At the HSE12s level, ZnPdLa in Pnma (-1% [001] uniaxial strain) shows a DOS within ~0.4 eV of E<sub>F</sub> of 0.549 states/eV per atom.
According to r²SCANh+SOC, BiGa<sub>2</sub>Ir<sub>4</sub>Nb<sub>4</sub>Sb in I-4 (under +4.5% shear between [110] and [001]) has a theoretical lowest direct bandgap of 1.117 eV.
Experimentally, MoO3 (Pnma) has a volume of 12.69 Å³/atom (diffraction). According to vdW-DF-C09, epsilon-MoO<sub>3</sub> has a volume of 12.1 Å3/atom.
At the HISS level, infinite-layer NiYO<sub>2</sub> in P4/mmm (remark: doubtful) shows a Voigt–Reuss–Hill shear modulus of 67.23 GPa, a VRH-averaged elastic modulus E of 178.9 GPa, a C<sub>11</sub> of 392.9 GPa, a C<sub>12</sub> of 176.1 GPa, a C<sub>13</sub> of 39.96 GPa and a C<sub>33</sub> of 322.9 GPa.
According to HSE12s, NbPd2Al in P4/mmm has a theoretical band gap of 0.00 eV.
At the DFT-PBEsol level, chalcopyrite AgInSe2 in I-42d shows a Voigt–Reuss–Hill shear modulus of 14.30 GPa, a VRH-averaged elastic modulus E of 39.43 GPa, a C<sub>11</sub> of 65.62 GPa, a C<sub>12</sub> of 48.75 GPa, a C<sub>13</sub> of 48.32 GPa and a C<sub>33</sub> of 64.53 GPa.
At the GFN1-xTB (tight binding) level, InB<sub>4</sub>N<sub>2</sub>As<sub>3</sub> in R3m shows a DOS within ~0.2 eV of E<sub>F</sub> of 0.130 states/eV per atom.
According to MACE-MPA-0 (machine-learned potential), Fe6Co in R-3m has a bulk modulus K of 213 GPa.
At the DFT-HSE06 level, PbRhF6 in R-3m shows a maximum site-projected spin moment of 0.750 Bohr magnetons.
According to MN15-L, Br in Cmce has a theoretical band gap of 2.57 eV.
According to DFT-PBEsol, CdHgSTe in R3m (+2% (0001) biaxial strain, out-of-plane dimension fixed) has a softest optical mode frequency at q = 0 (negative if unstable) of 24.21 cm^-1.
At the DFT-r2SCAN level, YAlTa2O8 in I-4 shows a m<sub>e</sub>* of 1.33 mₑ.
According to PET-OMat-S (machine-learned potential), Zn<sub>2</sub>Pd<sub>3</sub>AgCa<sub>4</sub> in C2 has a bulk modulus K of 54 GPa.
At the HSE06+D3 level, As<sub>2</sub>SSe<sub>2</sub> in R-3m (-1.2% [11-20] uniaxial strain) shows a m<sub>e</sub>* of 0.16 mₑ.
At the SevenNet-0 (machine-learned potential) level, Ba6CdBiSb in P-6 shows a volume of 44.8 Å3/atom.
At the DFT (LDA) level, Sn3As4 in P-43m (at 1 GPa) shows a hole effective mass (harmonic mean over directions) of 0.338 mₑ.
As measured, C5H8Cl8Nb2O5 (P21/c) has a volume of 15.98 Å³/atom (173 K, diffraction). According to r²SCAN+D3(BJ)-ATM, C<sub>5</sub>H<sub>8</sub>Cl<sub>8</sub>Nb<sub>2</sub>O<sub>5</sub> in P2<sub>1</sub>/c has a volume of 16.0 Å3/atom.
At the DFT-PBEsol level, NiFr<sub>2</sub>H<sub>4</sub> in I4/mmm (4.5 GPa) shows a theoretical band gap of 1.00 eV.
According to DFT-HSE06, orthorhombic WO<sub>3</sub> in Pbcn (+3.6% [001] uniaxial strain) has a distance from tungsten to the furthest atom in its first coordination sphere of 2.189 Å.
According to LDA+U, CoF<sub>3</sub> in Pm-3m has a magnetization M of 1.00 μB per atom.
According to B1WC, Ga<sub>3</sub>B<sub>2</sub>As<sub>5</sub> in Imm2 has a theoretical lowest direct bandgap of 1.479 eV.
According to GAM, ReNb<sub>8</sub> in I4/mmm (12 GPa) has a DOS within ~0.2 eV of E<sub>F</sub> of 1.088 states/eV per atom.
According to r²SCAN+D3(BJ), CsSbN<sub>2</sub> in Fd-3m (4 GPa) has a volume of 21.0 Å3/atom.
According to DFT-PBEsol, NiFe<sub>2</sub>Nb<sub>3</sub> in I4/mmm has a DOS within ~0.4 eV of E<sub>F</sub> of 1.131 states/eV per atom, a spin polarisation near the Fermi level of 24.67 % and a maximum site-projected spin moment of 1.183 Bohr magnetons.